Calculated properties

Q: What does MACE-MPA-0 (machine-learned potential) give for Pb2BiTaO6 in Amm2?
A: The average volume per atom is 18 A^3/atom.

Task: estimate the rigid-ion Morse (force field) result for MgZn5O6 in Cm.
Answer: average volume per atom 12 A^3/atom

Task: estimate the PBE+D3(BJ) result for TiPtS2Se2 in P2/m.
Answer: average volume per atom 20 A^3/atom

Q: What does SevenNet-0 (machine-learned potential) give for CePbCuO4 in I4mm?
A: The average volume per atom is 15 A^3/atom.

Task: estimate the DFT-LDA result for cubic perovskite PbHfO3 (relaxed from Pm-3m).
Answer: average volume per atom 14 A^3/atom
Experimentally, PbHfO3 (Pbam) has a volume of 14.12 Å³/atom (diffraction).

Q: What does DFT (PBEsol) give for Au3Sb4Sn2 in P-3m1?
A: The average volume per atom is 25 A^3/atom.

Q: What does PET-MAD-S 1.6 (machine-learned potential) give for PbSn4Te5 in I4/mmm (+2% biaxial strain in the (100) plane)?
A: The average volume per atom is 34 A^3/atom.

Task: estimate the r2SCAN meta-GGA result for ordered Mo0.5W0.5O3 in P4/mmm (+1% biaxial strain parallel to (001)).
Answer: average volume per atom 14 A^3/atom

Q: What does DFT (PBE) give for Ge5SiN8 in Pm?
A: The average volume per atom is 12 A^3/atom.

Task: estimate the DFT (PBE) result for ordered Hf0.5Zr0.5O2 in P-4m2 (-2.25% biaxial strain parallel to (001)).
Answer: average volume per atom 11 A^3/atom

Q: What does MACE-MPA-0 (machine-learned potential) give for Sr2AlTaO6 in C2/m?
A: The average volume per atom is 12 A^3/atom.

Q: What does PET-OMat-S (machine-learned potential) give for Ti3W3Ru7 in R3m (-2.4% biaxial strain parallel to (0001))?
A: The average volume per atom is 15 A^3/atom.

Q: What does GFN1-xTB (tight binding) give for Al3PAs2 in Imm2 ([100] axis strained uniaxially by -1%)?
A: The average volume per atom is 21 A^3/atom.

Task: estimate the SevenNet-0 (machine-learned potential) result for NbZr2TiO8 in I-4.
Answer: average volume per atom 11 A^3/atom

Q: What does PBE+D3(BJ) give for CsMgF3 in Pm-3m ([111] axis strained uniaxially by -3%)?
A: The average volume per atom is 15 A^3/atom.

Q: What does DFT (PBEsol) give for SnC in P63mc?
A: The average volume per atom is 16 A^3/atom.

Task: estimate the r2SCAN meta-GGA result for TiAl in P4/nmm ([100] axis strained uniaxially by -1%).
Answer: average volume per atom 16 A^3/atom

Task: estimate the SevenNet-0 (machine-learned potential) result for BiInO2Te in I4mm.
Answer: average volume per atom 20 A^3/atom

Q: What does PET-MAD-S 1.6 (machine-learned potential) give for ordered Mg0.5Zn0.5O in P3m1 (+2% biaxial strain parallel to (0001))?
A: The average volume per atom is 12 A^3/atom.

Q: What does PET-MAD-S 1.6 (machine-learned potential) give for GeSi5 in Pmma ([010] axis strained uniaxially by -1.6%)?
A: The average volume per atom is 20 A^3/atom.

Q: What does DFT (PBE) give for β-PbO2 in P42/mnm?
A: The average volume per atom is 15 A^3/atom.
When PbO2 (P42/mnm) is measured, the volume is 13.88 Å³/atom (diffraction).

Task: estimate the DFT (PBEsol) result for ZnF2 in Fm-3m (at 2.5 GPa).
Answer: average volume per atom 10 A^3/atom
In the lab, ZnF2 (P42/mnm) at ambient pressure shows a volume of 11.56 Å³/atom (diffraction).

Q: What does PET-OMat-S (machine-learned potential) give for In2GaAs3 in Imm2?
A: The average volume per atom is 28 A^3/atom.

Task: estimate the PET-OMat-S (machine-learned potential) result for W3MoGe2Si6 in C2/m (-2% biaxial strain parallel to (100)).
Answer: average volume per atom 14 A^3/atom

Task: estimate the PW91 result for ordered Ga0.5Al0.5P in P3m1 (under 1.5 GPa pressure).
Answer: average volume per atom 21 A^3/atom

Q: What does DFT (PBEsol) give for cubic V3Si (under 12 GPa pressure)?
A: The average volume per atom is 12 A^3/atom.
In the lab, V3Si (Pm-3n) at ambient pressure shows a volume of 13.15 Å³/atom (diffraction).

Task: estimate the MACE-MPA-0 (machine-learned potential) result for InS in Pnnm (+2.4% biaxial strain in the (100) plane) (remark: doubtful: it relaxed to a cell whose proportions differ from the given one's by over 8%).
Answer: average volume per atom 25 A^3/atom
Measurements on unstrained InS (Pnnm) find a volume of 23.29 Å³/atom (diffraction).

Task: estimate the DFT (PBE) result for ordered Si0.5Ge0.5 in Cm (+1.6% biaxial strain parallel to (010)).
Answer: average volume per atom 23 A^3/atom

Q: What does Vashishta (force field) give for WZ InP ([0001] axis strained uniaxially by +1%)?
A: The average volume per atom is 26 A^3/atom.
In the lab, unstrained InP (F-43m) shows a volume of 25.03 Å³/atom (diffraction).

Q: What does DFT (PBE) give for RuAs4 in P21/c?
A: The average volume per atom is 19 A^3/atom.

Q: What does DFT (PBEsol) give for TiTa2NbN4 in P2/m?
A: The average volume per atom is 10 A^3/atom.

Task: estimate the DFT (PBEsol) result for Ru3Co in Imm2 ([010] axis strained uniaxially by +1.5%).
Answer: average volume per atom 13 A^3/atom